DFT (PBEsol) gives the (101) facet of collapsed tetragonal calcium iron arsenide (7.3 Å slab) (remark: doubtful) a density of states within about 0.2 eV of the Fermi level of 1.320 states/eV per atom.

DFT (PBE) predicts that orthorhombic platinum monosilicide (Pnma) has a volume of 15 Å³ per atom. Experiment gives it a volume of 14.79 Å³/atom (diffraction).

PET-MAD-S 1.6 (machine-learned potential) gives neutral V_{C} in monoclinic Ti2HfCN2 (Cm) (biaxially strained by -1.5% in the (11-20) plane, supercell of 24 atoms, pure-element chemical potentials) a formation energy of 1.7 eV.

MACE-MPA-0+D3(BJ) (machine-learned potential) predicts that monoclinic zirconium titanate (C2/m) has a volume of 13 Å³ per atom.

MACE-MPA-0 (machine-learned potential) gives tetragonal lithium manganese cobalt arsenide Li2MnCoAs2 (P-4m2) a volume of 15 Å³ per atom.

PET-OMat-S (machine-learned potential) gives orthorhombic Ir2Co3 intermetallic (Immm) a volume of 13 Å³ per atom.

DFT (PBE) predicts that MgAlInS4 (Imma) has a bulk modulus of 71 GPa.

PBE0 gives tetragonal hafnium dioxide a calculated band gap of 6.9 eV. Experiment gives HfO2 (monoclinic, P21/c) a band gap of 6.0 eV (approximate).

DFT-LDA predicts that Ag_{Zn} in cubic zinc(II) sulfide (dopant: Ag, 25%) has a lattice constant a of 5.345 Å, a mean distance from the doped site to its 4 nearest neighbours of 2.403 Å and a change in volume per atom of 3.495 %.

PET-OMat-S (machine-learned potential) gives neutral Al_{As} in rhombohedral Al2AsSb (R3m) (28-site supercell, all Δμ = 0 relative to the elemental phases) a formation energy of 2.9 eV.

DFT (PBE) predicts that the (110) surface of B2 AuZn (Pm-3m) (9.0 Å film) has a surface energy of 0.7 J/m².

DFT (PBEsol) predicts that the (100) facet of monoclinic scandium indium nitride ScInN2 (C2/m) (13.7 Å slab) has an electron affinity of 2.7 eV.

DFT (PBE) gives neutral V_{Ga} in spinel magnesium gallium oxide (Fd-3m) (calculated in a cell of 28 atoms) a mean outward shift of the defect site's first shell of neighbours of 0.214 Å and a largest shift of a host atom of 0.241 Å.

mBJ predicts that Ag2Mg4Ga2Se3S5 (P1) has a mean electron effective mass of 0.29 electron masses.

DFT-LDA predicts that CuAu-ordered Ga2PAs (P-4m2) has a calculated band gap of 1.0 eV. Experimentally, Ga2PAs (alloy, F-43m) has a band gap of 2.0 eV (300 K).

DFT (PBE) gives monoclinic KTl2Li3I3Br3 (Cm) (remark: doubtful: it includes the strain energy of another functional's geometry) an energy of mixing from TlLiIBr and KLiIBr in the R3m structure of -1.170 meV/atom.

HSE06 hybrid DFT gives triclinic Sn2Si3C4Ge (P1) (remark: doubtful: it includes the strain energy of another functional's geometry) an energy of mixing from Si5C4Ge and Sn5C4Ge in the I-4 structure of 44.29 meV/atom.

DFT (PBEsol) gives orthorhombic iridium germanide IrGe (Pnma) a density of states within about 0.2 eV of the Fermi level of 0.578 states/eV per atom.

DFT (PBE) gives Pd_{Cu} in copper (sublattice concentration 1/27) a lattice constant a of 3.650 Å, a mean distance from the doped site to its 12 nearest neighbours of 2.609 Å and a change in volume per atom of 1.266 %.

MACE-MPA-0 (machine-learned potential) predicts that monoclinic scandium indium nitride ScIn2N3 (Cc) has a volume of 16 Å³ per atom.

DFT (PBEsol) gives the (101) facet of tetragonal Zr2Ga intermetallic (I4/mcm) (4.2 Å slab) a surface energy of 1.9 J/m².

MACE-MPA-0 (machine-learned potential) predicts that neutral V_{Ga} (site 2 of 2) in trigonal gallium aluminum nitride Ga5AlN6 (P31m) (36-site supercell, all Δμ = 0 relative to the elemental phases) has a formation energy of 6.3 eV.

LDA+U predicts that the (11-20) facet of rhombohedral magnesium zinc sulfide MgZn4S5 (R3m) (3.9 Å slab) has an ionization potential of 6.7 eV.

PW91 predicts that a thin (001)-oriented layer of Al2Si2O7 (thickness: approx. 9 Å, indexing: ordered cell, substitution: In for outermost Al) has an electron affinity of 2.8 eV.

revPBE gives orthorhombic RuIr intermetallic (Pmmn) (remark: doubtful: it includes the strain energy of another functional's geometry) a formation energy of 0.0 eV per atom.

DFT (PBE) predicts that the (11-20) facet of WC-type tantalum(IV) carbide (P-6m2) (4.5 Å slab) has a work function of 4.2 eV. In the lab, TaC (Fm-3m) shows a work function of 3.7 eV (approximate, in vacuum).

PW91 predicts that neutral V_{Nb} in a sheet of niobium(IV) sulfide (sulfur-rich, 36 atoms/cell) has a formation energy of 2.6 eV.

WC gives the (11-20) facet of rhombohedral Sn4GeSeTe4 (R3m) (6.5 Å slab) (remark: doubtful: it includes the strain energy of another functional's geometry) a surface energy of 0.5 J/m².

DFT (PBE) gives neutral V_{Sn} in zinc blende SiSn (calculated in a cell of 32 atoms) (remark: doubtful: the moment doesn't fit the electron count, so bands are partly filled on this k-mesh) a net spin moment of the cell of 0.543 μB and a largest spin moment on one atom of 0.047 μB.

rev-vdW-DF2 gives a neutral W vacancy in WMoSe2Te2 (P-6m2) (24-atom cell, from the pure elements) a formation energy of 4.4 eV.

DFT (PBEsol) predicts that Pt5Cu3Al2 (C2/m) has a lattice constant a of 4.820 Å, a lattice constant b of 13.88 Å, a lattice constant c of 4.446 Å and a β of the conventional cell of 111.4 °.

HSE06@PBE predicts that the (100) surface of rutile GeO2 (P42/mnm) (8.8 Å film) has an electron affinity of 5.7 eV.